Simulation summary

When the (100) face of orthorhombic Ca₂CuO₃ in Immm (6.5 Å slab) is calculated with HSEsol, the work function is 2.8 eV.
When monoclinic NbSe₂ in Cm is calculated with PBEsol+DMFT, the maximum long-time d-shell magnetic moment in the paramagnetic phase is 0.278 μ_B, the highest instantaneous on-site magnetic moment of the d electrons is 1.712 μ_B and the quasiparticle mass enhancement factor m*/mb is 1.196.
When the (110) face of cubic IrRhZnSn in F4̄3m (8.8 Å slab) is calculated with r²SCAN+SOC, the density of states N(E) averaged over approximately EF ± 0.2 eV is 0.545 states/eV per atom.
We ran vdW-DF on the (010) face of orthorhombic YAsSe in Pnma (9.6 Å slab) (remark: doubtful: it includes the strain energy of another functional's geometry) and found that its surface formation energy is 1.1 J m-2.
We ran HSE06 on the (100) face of triclinic ScSeS in P1̄ (11.2 Å slab) (remark: doubtful: the k-mesh, or the interpolation on it, may be too coarse) and found that its valence band maximum below the vacuum level is 5.1 eV.
When Ta substituting for Hf in full-Heusler HfNi2Sn in Fm-3m (1 in 8) is calculated with optB88-vdW, the density of states N(E) averaged over approximately EF ± 0.4 eV is 0.492 states/eV per atom.
When tetragonal Zr₃Ir in I4̄2m is calculated with r2SCAN, the average volume per atom is 21 Å³/atom. Experimentally, Zr3Ir (I-42m) has a volume of 20.59 Å³/atom (diffraction).
We ran r²SCAN+rVV10 on trigonal HfTi₂Te₆ in P3̄1m and found that its density of states N(E) averaged over approximately EF ± 0.4 eV is 0.443 states/eV per atom.
When tetragonal Ag₈P in I4/mmm is calculated with r2SCAN, the density of states N(E) averaged over approximately EF ± 0.2 eV is 0.264 states/eV per atom.
When the (010) face of monoclinic CaBiO₃ in P2₁/c (9.0 Å slab) is calculated with r²SCAN+D3(BJ), the surface formation energy is 1.0 J m-2.
When the point defect V_Zn (q = 0) (4-fold site) in tetragonal Ba₂CuZn₃Sn₄ in P4̄m2 (supercell size: 30 atoms, reference: pure elements) is calculated with SevenNet-0 (machine-learned potential), the defect formation enthalpy ΔHf is 0.4 eV.
When the (110) face of tetragonal ordered MgSe₀.₅Te₀.₅ in I4̄2d (4.4 Å slab) is calculated with r2SCAN, the surface formation energy is 0.4 J m-2.